Calculated properties

Task: estimate the DFT (PBEsol) result for ZrNi6Ge3Si3 in P-6m2.
Answer: enthalpy of formation -0.5 eV per atom

Task: estimate the DFT (PBE) result for Nb4BPSe2 in P-3m1 (on the lattice of Nb4BPS2).
Answer: electronic DOS in a window of about ±0.2 eV centered on the Fermi energy 0.475 states/eV per atom

Task: estimate the DFT-LDA result for CuAu-ordered copper indium selenide.
Answer: V/N 24 Å³ per atom
As measured, CuInSe2 (I-42d) has a volume of 24.29 Å³/atom (diffraction).

Q: What does r2SCAN meta-GGA give for titanium monoantimonide in Fm$\bar{3}$m?
A: The crystal density is 6.452 g/cm3, the mean nearest-neighbour (NN) spacing is 2.795 Å, the lattice constant a is 5.589 Å and the minimum nearest-neighbour distance for Ti is 2.795 Å.

Q: What does LAK give for InN$_{3}$Sc$_{2}$ in Immm?
A: The calculated minimum direct band gap is 2.302 eV.

Task: estimate the HSE06 hybrid DFT result for O$_{6}$RuSnSr$_{2}$ in I4/m.
Answer: maximum site-projected spin moment 1.202 μ_B

Q: What does DFT-LDA give for an ultrathin sheet of arsenic (+2% biaxial strain in its plane)?
A: The mean nearest-neighbour (NN) spacing is 2.446 Å, the thickness between the outermost atoms is 2.390 Å, the shortest As–neighbor distance in the first coordination shell is 2.446 Å and the first-shell As bond distance (max.) is 2.517 Å.

Task: estimate the DFT (PBE) result for BInSb$_{2}$ in P$\bar{4}$m2.
Answer: lattice constant a 4.110 Å, c-axis lattice parameter 6.267 Å, crystal density 5.790 g/cm3, mean nearest-neighbour (NN) spacing 2.498 Å, shortest Sb–neighbor distance in the first coordination shell 2.398 Å and first-shell Sb bond distance (max.) 2.398 Å

Q: What does DFT (PBE) give for ordered MnSe$_{0.5}$Te$_{0.5}$ in P$\bar{6}$m2 (remark: doubtful)?
A: The enthalpy of formation is -0.2 eV per atom.

Q: What does DFT (PBEsol) give for rock-salt CdTe in Fm-3m?
A: The V/N is 27 Å³ per atom.
In the lab, CdTe (F-43m) shows a volume of 34.01 Å³/atom (diffraction).

Q: What does r2SCAN meta-GGA give for corundum-type Ti2O3 in R-3c (+1% biaxial strain in the (10-10) plane) (remark: doubtful)?
A: The electronic DOS in a window of about ±0.2 eV centered on the Fermi energy is 0.382 states/eV per atom.

Q: What does SevenNet-l3i5 (machine-learned potential) give for ordered In$_{0.5}$Al$_{0.5}$P in P3m1 (+1% uniaxial strain along [1-100])?
A: The strain energy per atom is 0.691 meV per atom and the stress along the uniaxial loading direction (positive for tension) is 0.951 GPa.

Task: estimate the SevenNet-l3i5 (machine-learned potential) result for Cs$_{2}$FeGaS$_{4}$ in C2 (+3% biaxial strain in the (001) plane).
Answer: strain energy per atom 3.658 meV per atom and mean in-plane normal stress in the tension-positive convention 0.555 GPa

Task: estimate the PBE+D3(BJ) result for inverse perovskite Ba$_{3}$OPb (-2.4% biaxial strain in the (001) plane, other dimensions held).
Answer: calculated energy gap 0.0 eV

Q: What does r2SCAN meta-GGA give for In$_{4}$N$_{7}$Y$_{3}$ in C2/m?
A: The conduction-band effective mass is 0.18 m_0.

Q: What does DFT (PBE) give for ordered Al$_{0.5}$Ga$_{0.5}$P in F$\bar{4}$3m?
A: The energy relative to the P$\bar{4}$m2 ordering is -0.673 meV per atom.